{"formula": "La-Ru-Mn compound La4RuMn3", "sg": "Pmm2", "xc": "PBEsol", "atomic volume [Å^3/atom]": 22.8}
{"formula": "C2H6Hg", "sg": "P21/c", "xc": "PET-MAD-S 1.6+D3(BJ) (machine-learned potential)", "remark": "doubtful: it relaxed to a cell whose proportions differ from the given one's by over 8%", "atomic volume [Å^3/atom]": 10.7}
{"formula": "indium gallium phosphide (In6GaP7)", "sg": "R3", "xc": "GAM", "electron effective mass m* [m₀]": 0.08}
{"formula": "SSeW", "sg": "Pm", "xc": "rev-vdW-DF2", "remark": "doubtful", "electron effective mass m* [m₀]": 0.50}
{"formula": "GeNb4Si3W2", "sg": "Cm", "xc": "PET-MAD-S 1.6 (machine-learned potential)", "atomic volume [Å^3/atom]": 15.4}
{"formula": "Mo3PtS4Te4", "sg": "R3m", "xc": "r²SCAN", "atomic volume [Å^3/atom]": 22.8}
{"formula": "C7H6N4Se3", "sg": "P-1", "xc": "r2SCAN+D3(BJ)", "atomic volume [Å^3/atom]": 12.8}
{"formula": "molybdenum iridium oxide (Mo2IrO6)", "sg": "P-3m1", "case": "under 5 GPa", "xc": "r2SCAN+SOC", "remark": "not the ground state", "net magnetization [Bohr magnetons per atom]": 0.43}
{"formula": "Sc-Pt-Au compound ScPt2Au", "sg": "P4/mmm", "xc": "LAK", "density of states within about 0.2 eV of the Fermi energy [states/eV per atom]": 0.182, "average electron speed at the Fermi level [10⁵ m/s]": 4.073}
{"formula": "AlB2-type B2Y", "xc": "r²SCAN", "atomic volume [Å^3/atom]": 12.1, "expt.": "volume = 11.98 Å³/atom (diffraction)"}
{"formula": "Fe-Pt-Pd-Ag compound Fe6PtPdAg2", "sg": "P4mm", "xc": "HSE06", "calculated bandgap [eV]": 0.00}
{"formula": "strontium aluminum niobium oxide (Sr2AlNbO6)", "sg": "Fm-3m", "xc": "BEEF-vdW", "calculated lowest direct bandgap [eV]": 3.030}
{"formula": "N", "sg": "R-3c", "xc": "optPBE-vdW", "remark": "doubtful: the pseudopotential, basis or grid may have caused an error", "calculated lowest direct bandgap [eV]": 7.080, "expt.": "N2 (Pa-3): optical gap = 8.5 eV (film, 6 K, VUV absorption)"}
{"formula": "Mo2STe3", "sg": "Pm", "xc": "r2SCAN+rVV10", "density [g/cc]": 6.895, "average distance from each atom to its closest neighbor [Å]": 2.585, "lattice parameter a [Å]": 6.299, "cell parameter along the b axis [Å]": 3.378, "cell parameter along the c axis [Å]": 6.867, "β (conventional cell) [°]": 90.87}
{"formula": "AgTlVF6", "sg": "F-43m", "case": "-3% biaxial strain in the (111) plane", "xc": "PBEsol", "remark": "doubtful: the average over energy may be far from the value at the Fermi level itself, and can even change the other way", "density of states within about 0.2 eV of the Fermi energy [states/eV per atom]": 0.912}
{"formula": "Cu-Al compound Cu4Al5", "sg": "P-1", "xc": "BEEF-vdW", "density of states within about 0.2 eV of the Fermi energy [states/eV per atom]": 0.308}
{"formula": "S6Se2TiZr3", "sg": "R-3m", "xc": "HSE06", "formation energy per atom [eV atom⁻¹]": -1.59}
{"formula": "C8H6F4", "sg": "P-1", "xc": "HSE06+BSE", "ground-state direct-exciton binding energy [eV]": 2.166, "photon energy of the first optically allowed exciton resonance [eV]": 2.821, "refractive index at λ = 589 nm from the Bethe–Salpeter equation": 1.783}
{"formula": "CrMnSb2O8", "sg": "Cmmm", "case": "+0.75% shear strain between [010] and [100]", "xc": "PBEsol", "net magnetization [Bohr magnetons per atom]": 0.56}
{"formula": "Cs3K3H4F2", "sg": "C2", "xc": "HSE06", "remark": "doubtful", "electron effective mass m* [m₀]": 0.79}
{"formula": "C8H12O4", "sg": "P-1", "case": "under 2 GPa", "xc": "optB88-vdW", "remark": "doubtful", "hole eff. mass (directional harmonic avg.) [m₀]": 2.295}
{"formula": "Ge3S2Te4", "sg": "P3m1", "case": "under 2 GPa", "xc": "vdW-DF3-opt2", "atomic volume [Å^3/atom]": 23.6}
{"formula": "W3Mo3Pt2", "sg": "P-4m2", "case": "+1.2% biaxial strain in the (001) plane", "xc": "PBEsol", "atomic volume [Å^3/atom]": 15.4}
{"formula": "C7H7NO3Se", "sg": "P-1", "xc": "r2SCAN+rVV10", "electron effective mass m* [m₀]": 2.72}